Computed values

rhombohedral GaTiO3 (No. 161)
functional: SevenNet-0 (machine-learned potential)
mean atomic volume: 11 Å³ per atom

orthorhombic CuSeO4 (No. 63)
functional: DFT (PBEsol)
mean atomic volume: 12 Å³ per atom

body-centered tetragonal In
functional: DFT (PBE)
mean atomic volume: 27 Å³ per atom
experimental value: volume = 26.14 Å³/atom (diffraction)

orthorhombic GeSi3O8 (No. 47)
functional: DFT-LDA
mean atomic volume: 8 Å³ per atom

rhombohedral GeSb2Se2Te2 (No. 166)
functional: MACE-MPA-0 (machine-learned potential)
mean atomic volume: 28 Å³ per atom

full-Heusler SnMnNi2
functional: DFT (PBEsol)
mean atomic volume: 13 Å³ per atom
experimental value: volume = 13.85 Å³/atom (diffraction)

alpha-quartz SiO2 (No. 152)
functional: non-SCC DFTB (tight binding)
mean atomic volume: 12 Å³ per atom
experimental value: volume = 12.55 Å³/atom (diffraction)

rhombohedral GaLaO3
functional: MACE-MPA-0 (machine-learned potential)
mean atomic volume: 12 Å³ per atom
experimental value: volume = 11.91 Å³/atom (diffraction)